{"compound": "tribarium tungstate", "space_group": "#225", "method": "LDA", "calculated direct band gap [eV]": 2.681}
{"compound": "lead molybdate", "space_group": "#141", "method": "LDA", "calculated direct band gap [eV]": 3.047}
{"compound": "Mo₂Na₈N₄SO₃", "space_group": "#1", "system": "at 7.5 GPa", "method": "sX-LDA", "calculated direct band gap [eV]": 3.255}
{"compound": "AlInCu₂SSe₃", "space_group": "#1", "method": "PBE0", "calculated direct band gap [eV]": 2.285, "median energy of optical excitations [eV]": 6.774}
{"compound": "TiSn3O8", "space_group": "Immm", "system": "+2% biaxial strain in the (001) plane, other dimensions held", "method": "PBEsol", "calculated direct band gap [eV]": 1.482}
{"compound": "Ag₂AsOF₅", "space_group": "#44", "system": "+2% biaxial strain in the (001) plane", "method": "HSE06", "calculated direct band gap [eV]": 3.316, "median energy of optical excitations [eV]": 13.01, "energy difference ΔE with respect to the unstrained lattice [meV/atom]": 1.854, "mean in-plane stress (negative in compression) [GPa]": 1.056}
{"compound": "MgGa2SiN4", "space_group": "I-42m", "method": "DSH", "calculated direct band gap [eV]": 4.918}
{"compound": "YAlO2S", "space_group": "P4mm", "system": "-3.6% biaxial strain in the (001) plane, other dimensions held", "method": "TASK", "calculated direct band gap [eV]": 5.231}
{"compound": "C9H3BCl4F2N2", "space_group": "P-1", "system": "at 1.5 GPa", "method": "r2SCAN+D3(BJ)", "calculated direct band gap [eV]": 1.582}
{"compound": "Hg₂CdS₂Se", "space_group": "#160", "system": "-2.25% biaxial strain in the (0001) plane", "method": "r2SCAN+D4", "remark": "doubtful: the gap is so narrow that the bands may be crossed or inverted", "calculated direct band gap [eV]": 0.057}
{"compound": "C₁₀H₂I₂O₂S₂", "space_group": "#14", "system": "at 1.5 GPa", "method": "HSE06+D3(BJ)", "calculated direct band gap [eV]": 1.406, "orientationally averaged effective hole mass (harmonic average) [m_e]": 1.040}
{"compound": "Zn₄K₂Cs₂Sb₃P", "space_group": "#8", "method": "HSE06", "calculated direct band gap [eV]": 0.774}
{"compound": "CsKNa2Mg4P4", "space_group": "I4mm", "method": "HSE06", "calculated direct band gap [eV]": 1.964}
{"compound": "Li2AgAsSeS3", "space_group": "Cm", "system": "+1.2% biaxial strain in the (100) plane", "method": "HSE06", "calculated direct band gap [eV]": 2.768, "energy difference ΔE with respect to the unstrained lattice [meV/atom]": 1.160, "mean in-plane stress (negative in compression) [GPa]": 0.785}
{"compound": "C₈H₆S₂", "space_group": "#14", "method": "HSE06+D3", "calculated direct band gap [eV]": 3.587}
{"compound": "NaNbWO6", "space_group": "P-421m", "system": "+0.5% biaxial strain in the (001) plane", "method": "DD-RSH-CAM", "calculated direct band gap [eV]": 4.965}
{"compound": "NbTaSbO₇F", "space_group": "#38", "method": "HSE06", "calculated direct band gap [eV]": 3.720}
{"compound": "C₅FeO₅", "space_group": "#15", "system": "at 2 GPa", "method": "N12-SX", "calculated direct band gap [eV]": 4.777}
{"compound": "ScNaAs₂O₇", "space_group": "#5", "system": "+2% biaxial strain in the (001) plane", "method": "GLLB-SC", "calculated direct band gap [eV]": 6.824}
{"compound": "Sn₂Zr₂S₅Se₃", "space_group": "#156", "method": "HSE06+D3", "calculated direct band gap [eV]": 2.055}
{"compound": "RbAlP", "space_group": "C2/m", "system": "-1.6% uniaxial strain along [010]", "method": "DD-r2SCANH", "calculated direct band gap [eV]": 2.037}
{"compound": "NaNbO3", "space_group": "P4mm", "method": "r2SCAN", "calculated direct band gap [eV]": 3.055, "lab value": "NaNbO3 (Pbcm): smallest direct gap = 4.45 eV (295 K, spectroscopic ellipsometry)"}
{"compound": "beta-tellurium trioxide", "system": "-1.6% uniaxial strain along [0001]", "method": "TPSSh", "calculated direct band gap [eV]": 2.586}
{"compound": "Ga₄In₃AlP₆Sb₂", "space_group": "#6", "method": "HSE06", "calculated direct band gap [eV]": 0.437}
{"compound": "K₂TeCl₄Br₂", "space_group": "#139", "method": "HSE06", "calculated direct band gap [eV]": 3.291}
{"compound": "Ag₃K₃SbAs", "space_group": "#160", "system": "at 3 GPa", "method": "HISS", "calculated direct band gap [eV]": 1.744, "median energy of optical excitations [eV]": 3.758}
{"compound": "ScLiK₂Br₆", "space_group": "#87", "system": "+1.5% biaxial strain in the (001) plane", "method": "r2SCAN0", "calculated direct band gap [eV]": 5.557}
{"compound": "GaIn₅P₃Sb₃", "space_group": "#25", "method": "HSE06", "calculated direct band gap [eV]": 0.354, "median energy of optical excitations [eV]": 4.059}
{"compound": "PbCa₂Cl₆", "space_group": "#162", "system": "+0.75% biaxial strain in the (0001) plane", "method": "PBEsol+D3(BJ)", "calculated direct band gap [eV]": 3.958}
{"compound": "hexagonal WO3", "space_group": "P6/mmm", "system": "+2.25% shear strain between [1-100] and [0001]", "method": "DD-PBE0", "calculated direct band gap [eV]": 2.284, "lab value": "unstrained WO3 (P21/c): smallest direct gap = 3.5 eV (direct optical gap, photoelectrochemical)"}
{"compound": "MgZnBi4Se8", "space_group": "R3m", "method": "r2SCAN50", "calculated direct band gap [eV]": 3.644}
{"compound": "TiHf₂SSe₅", "space_group": "#156", "method": "r2SCAN+D3(BJ)", "calculated direct band gap [eV]": 0.383}